First-principles data

* TaIr in P4/mmm, (110) surface, 8.1 Å film: r2SCAN+SOC E<sub>surf</sub> 3.2 J/m2
* Ta<sub>10</sub>Ga<sub>6</sub>C in P-31m: vdW-DF3-opt2 DOS within ~0.4 eV of E<sub>F</sub> 0.469 states/eV per atom
* ordered HfZrMo0.5W0.5Ir in #115: PBEsol+DMFT largest long-lived d-shell local moment in the paramagnetic state 0.195 Bohr magnetons, largest instantaneous d-electron local moment 1.690 Bohr magnetons, quasiparticle mass renormalisation 1.042
* AuCoS<sub>2</sub> in R-3m: DFT-r2SCAN mean atomic volume 17 A^3/atom
* Ga<sub>6</sub>Al<sub>2</sub>P<sub>3</sub>As<sub>5</sub> in Pm, neutral antisite aluminum on the phosphorus sublattice (site 1 of 3), 32-atom cell: WC (remark: doubtful) total magnetic moment per cell 0.075 Bohr magnetons
* Ag2VAsO6 in P-1, Nb substituting for V, 1 in 4: DFT-HSE06 calculated widest band gap in the vicinity of the Fermi level 3.147 eV, calculated highest occupied to lowest unoccupied eigenvalue gap 3.147 eV
* K<sub>3</sub>TcC<sub>4</sub>N<sub>4</sub>O<sub>2</sub> in P-1, neutral potassium vacancy defect (6-fold site), 28-atom cell, from the pure elements: r2SCAN+D3(BJ) formation energy 5.7 eV
* Ta<sub>3</sub>Nb<sub>4</sub>N<sub>7</sub> in Amm2, hafnium atom occupying a niobium lattice site (site 4 of 4), 12.5% Hf: optB88-vdW DOS within ~0.4 eV of E<sub>F</sub> 0.225 states/eV per atom
* Pd<sub>2</sub>ZnIn in Fm-3m, (110) face, 6.7 Å film: DFT-HSE06 calculated VBM–CBM gap 0.0 eV
* Zn<sub>2</sub>Sn<sub>2</sub>PBi<sub>2</sub>Sb in P1: DFT-HSE06 (remark: doubtful: it includes the strain energy of another functional's geometry) E<sub>form</sub> 0.0 eV per atom
* HgZn<sub>3</sub>Te<sub>4</sub> in Pmn2<sub>1</sub>, sulfur atom occupying a tellurium lattice site (site 1 of 3), 1 in 16: r2SCAN+rVV10 substitution energy -0.5 eV
* SrNiGe<sub>2</sub> in Cmmm, (100) face, 10.3 Å film: SG4 (remark: doubtful: it includes the strain energy of another functional's geometry) E<sub>surf</sub> 1.0 J/m2
* chalcopyrite MgSiAs<sub>2</sub> in I-42d: TM calculated widest band gap in the vicinity of the Fermi level 1.221 eV, calculated highest occupied to lowest unoccupied eigenvalue gap 1.221 eV; vs lab value: optical gap = 1.83 eV (at an unstated temperature)
* Pt2GeSi in Pmc21, neutral Pt vacancy (site 2 of 4), 32-atom cell: DFT-r2SCAN average outward breathing displacement of the defect's nearest neighbours -0.109 Å, largest displacement of a host atom 0.210 Å
* SrPdP in P-6m2, (11-20) face, 8.2 Å film: MS-PBEl calculated VBM–CBM gap 0.0 eV
* Zr<sub>2</sub>Ru<sub>2</sub>Ir<sub>3</sub>Rh in Fmmm: DFT-r2SCAN mean atomic volume 15 A^3/atom